Computed values

| Crystal | Space group | Case | Method | Remark | Calculated smallest direct gap [eV] | lab value |
|---|---|---|---|---|---|---|
| SnGeO4 | Cmmm | biaxially strained by -2% in the (001) plane | GLLB-SC | - | 3.159 | - |
| KNaNb2O6 | R3m | - | HSE06@PBE | - | 4.230 | - |
| Ge4SSe2Te | Pm | - | DFT (LDA) | - | 0.598 | - |
| ZrTi3O8 | P2 | at a pressure of 15 GPa | DFT-PBE | - | 2.443 | - |
| HfZr3O8 | Amm2 | - | DFT-r2SCAN | - | 4.771 | - |
| Hf3ZrO8 | P-42m | [001] axis strained by -3%, remaining dimensions unchanged | HSE06@PBE | - | 6.241 | - |
| PbHfO3 | I4/m | - | PBEsol+U | - | 2.327 | PbHfO3 (perovskite, Pbam): band gap 3.4 eV (optical measurement) |
| AgLi7O4 | R-3m | - | DFT-r2SCAN | - | 3.034 | - |
| Ba3ZrTi2O9 | Pmm2 | at a pressure of 1.5 GPa | optB88-vdW | - | 2.522 | - |
| PbSi2N4 | Pm | at a pressure of 10 GPa | HSE06@PBE | - | 1.838 | - |
| K2Au4CdS4 | Ibam | - | HSE06@PBE | - | 3.023 | - |
| Ba2HfTiO6 | P4/mmm | at a pressure of 8 GPa | PW91 | - | 2.467 | - |
| Mg3Cd4HgSe8 | Pm | biaxially strained by +2% in the (010) plane | B3LYP | - | 2.064 | - |
| BiSb2Te3 | P3m1 | - | DFT (LDA) | doubtful: the gap is so narrow that the bands may be crossed or inverted | 0.097 | - |
| SiGeO4 | P21/c | +2.25% biaxial strain in the (001) plane, other dimensions held | HSE06@PBE | - | 4.522 | - |
| K3NaCr2O8 | P-3m1 | - | DFT-PBE | - | 2.908 | - |
| cotunnite-type SnCl2 | Pnma | biaxially strained by +4.5% in the (100) plane | HSE06@PBE | - | 4.232 | unstrained SnCl2 (Pnma): band gap 3.9 eV |
| Ga2AlBN4 | Pm | at the lattice parameters of In2AlBN4 | DFT (LDA) | - | 1.530 | - |
| SrAl2ZrO6 | I-42m | - | DFT-HSE06 | - | 4.342 | - |
| sinoite (Si2N2O) | - | +1% [100] uniaxial strain | GW (G₀W₀@PBE) | - | 6.895 | - |
| cubic perovskite CsPbBr3 | - | - | HSE06@PBE | - | 2.112 | - |
| Ca6As2Cl3Br3 | P-4m2 | - | DFT-PBEsol | - | 1.562 | - |
| Mg3ZnO4 | Cmmm | -2.4% uniaxial strain along [010], other dimensions held | WC | - | 3.273 | - |
| periclase (MgO) | - | +2% [111] uniaxial strain | HSE06@PBE | - | 6.302 | unstrained MgO (Fm-3m): band gap 7.8 eV |
| Mg3Zn5O8 | Cm | biaxially strained by -1.5% in the (100) plane | DFT-PBEsol | - | 1.444 | - |
| CsCl | Pm-3m | biaxially strained by -3% in the (110) plane | HSE06@PBE | - | 6.367 | unstrained CsCl (Pm-3m): band gap 8.2 eV |
| Hf3ZrSe8 | C2/m | - | PBE+D3(BJ) | - | 0.296 | - |
| NaNbN2 | R-3m | +2% uniaxial strain along [1-100] | DFT-r2SCAN | - | 1.411 | - |
| SnSi5Ge6 | P-4m2 | - | GW (G₀W₀@PBE) | - | 0.741 | - |
| anti-Ruddlesden-Popper Sr4Sb2O | - | - | HSE06@PBE | - | 1.746 | - |
| SnGeS2Se2 | - | isolated sheet, uniaxial strain of +2% parallel to the shortest primitive vector, no Poisson relaxation | HSE06@PBE | - | 1.149 | - |
| KLaZr2O6 | Pmm2 | on the lattice of KLaTi2O6 | DFT-HSE06 | - | 5.221 | - |